Calculated properties

Q: What does HSE06 give for RuSbAs (010) (P2$_1$/c, #14) (d$_{slab}$ = 12.8 Å)?
A: The calculated E$_g$^dir is 0.666 eV.

Measurements on Cu2ZnI4 (I-42m) find a band gap of 3.1 eV (film, optical absorption).
Task: estimate the r²SCAN+D3(BJ)-ATM result for Cu$_2$ZnI$_4$ (101) (I$\bar{4}$2m, #121) (d$_{slab}$ = 21.3 Å).
Answer: calculated E$_g$^dir 2.354 eV

Task: estimate the HSE06 result for a (010) surface slab of BeHg$_4$Te$_5$ (approximately 9 Å thick, indexed in the ordered unit cell, with Se on the outermost Te sites).
Answer: calculated E$_g$^dir 1.360 eV

Q: What does LAK give for InAl$_4$P$_4$As (R3m, #160)?
A: The calculated E$_g$^dir is 2.840 eV.

Task: estimate the HSE06 result for FrLuSe$_2$ (11$\bar{2}$0) (R$\bar{3}$m, #166) (d$_{slab}$ = 8.2 Å).
Answer: calculated E$_g$^dir 2.716 eV

Experimentally, bulk CsYHgSe3 (Cmcm) has a band gap of 2.54 eV (single crystal, (001) face, single-crystal optical absorption).
Task: estimate the HSE06 result for CsYHgSe$_3$ (110) (Cmcm, #63) (d$_{slab}$ = 8.1 Å).
Answer: calculated E$_g$^dir 3.174 eV

In experiments on bulk As2Se3 (phase not stated), the smallest direct gap is 2.2 eV (single crystal, optical absorption and photoconduction).
Task: estimate the GW (G₀W₀@r²SCAN) result for a 2D sheet of arsenic triselenide (P$\bar{3}$m1, #164) (3 layers thick).
Answer: calculated E$_g$^dir 1.053 eV

Task: estimate the LDA result for PbAt2 (P63mc).
Answer: calculated E$_g$^dir 1.447 eV

Task: estimate the HSE06 result for the (100) surface of Cs2VOF5 (I4mm) (12.4 Å film) (remark: doubtful: the run may have ended in a false, metastable or unconverged electronic or spin state).
Answer: calculated E$_g$^dir 4.590 eV

Task: estimate the HISS+SOC result for SnSi$_3$ (100) (Pmmn, #59) (H-capped slab of thickness 8.1 Å).
Answer: calculated E$_g$^dir 2.140 eV

Task: estimate the HSE12 result for AgSnCl$_3$ (R$\bar{3}$, #148).
Answer: calculated E$_g$^dir 4.200 eV

Task: estimate the HSE06 result for CsHS$_2$O$_7$ (010) (P$\bar{1}$, #2) (d$_{slab}$ = 7.6 Å).
Answer: calculated E$_g$^dir 7.166 eV

Task: estimate the HISS+SOC result for FrKI$_2$ (10$\bar{1}$0) (R$\bar{3}$m, #166) (d$_{slab}$ = 9.0 Å).
Answer: calculated E$_g$^dir 3.503 eV

Q: What does LDA give for the (100) surface of ScCuOS (P4/nmm) (3.6 Å film)?
A: The calculated E$_g$^dir is 1.441 eV.

Q: What does HSE12s give for Hg$_2$SeTe (010) (Pmn2$_1$, #31) (d$_{slab}$ = 9.0 Å)?
A: The calculated E$_g$^dir is 1.212 eV.

Task: estimate the HSEsol result for a (10-10) film of Li3LaAs2 (about 11 Å thick, with Cu for the outermost Li).
Answer: calculated E$_g$^dir 0.844 eV

Task: estimate the HSE06+D3(BJ) result for W4SnS10 (Cm).
Answer: calculated E$_g$^dir 0.258 eV

Q: What does PBEsol give for YInSnBr$_6$ (11$\bar{2}$0) (P312, #149) (d$_{slab}$ = 11.1 Å)?
A: The calculated E$_g$^dir is 2.733 eV.

Q: What does HISS give for Y$_3$CuO$_6$ (P$\bar{1}$, #2)?
A: The calculated E$_g$^dir is 3.212 eV.

Task: estimate the HSEsol result for Hg$_2$ZnS$_3$ (010) (Cmc2$_1$, #36) (d$_{slab}$ = 7.0 Å).
Answer: calculated E$_g$^dir 1.968 eV

When In0.75Ga0.25As (alloy, F-43m) is measured, the band gap is 0.57 eV (12 K, band-to-band photoluminescence peak).
Task: estimate the HISS+SOC result for In$_3$GaAs$_4$ (P3m1, #156).
Answer: calculated E$_g$^dir 0.470 eV

In the lab, bulk AgInS2 (orthorhombic, Pna21) shows a band gap of 1.96 eV (single crystal).
Task: estimate the HSEsol result for orthorhombic silver indium sulfide (100) (d$_{slab}$ = 14.0 Å).
Answer: calculated E$_g$^dir 1.697 eV

Task: estimate the HSE06+D3 result for a 2D sheet of ZrTeS$_4$ (C2/m, #12) (1-layer slab).
Answer: calculated E$_g$^dir 1.798 eV

Q: What does PBEsol give for a (001) surface slab of sodium monophosphide (around 10 Å in thickness)?
A: The calculated E$_g$^dir is 1.147 eV.

Q: What does HSE06+D3(BJ) give for a 2D sheet of YPSe$_4$ (P$\bar{1}$, #2) (2 layers thick)?
A: The calculated E$_g$^dir is 2.163 eV.

When bulk LaLuO3 (perovskite, Pnma) is measured, the optical gap is 5.6 eV.
Q: What does HSE12s give for the (0001) surface of LaLuO3 (R-3) (10.2 Å film)?
A: The calculated E$_g$^dir is 3.173 eV.

Task: estimate the HSE06 result for SrThCl$_6$ (10$\bar{1}$0) (R$\bar{3}$, #148) (d$_{slab}$ = 9.8 Å).
Answer: calculated E$_g$^dir 4.268 eV

Q: What does HSE06 give for GaAl$_2$PSb$_2$ (100) (Imm2, #44) (d$_{slab}$ = 10.5 Å)?
A: The calculated E$_g$^dir is 1.528 eV.

Task: estimate the PBEsol result for SrYCuS$_3$ (010) (P2$_1$/m, #11) (d$_{slab}$ = 5.8 Å).
Answer: calculated E$_g$^dir 1.092 eV

Task: estimate the MS-PBEl result for Cu$_2$HgSiSSe$_3$ (010) (Cm, #8) (d$_{slab}$ = 4.0 Å).
Answer: calculated E$_g$^dir 1.788 eV

Task: estimate the HISS result for the (001) surface of YInO3 (Pnma) (8.2 Å film).
Answer: calculated E$_g$^dir 4.180 eV

Experimentally, bulk LiZnAs (F-43m) has a band gap of 1.51 eV.
Task: estimate the r²SCAN result for the (110) surface of half-Heusler LiZnAs (F-43m) (4.2 Å film).
Answer: calculated E$_g$^dir 1.764 eV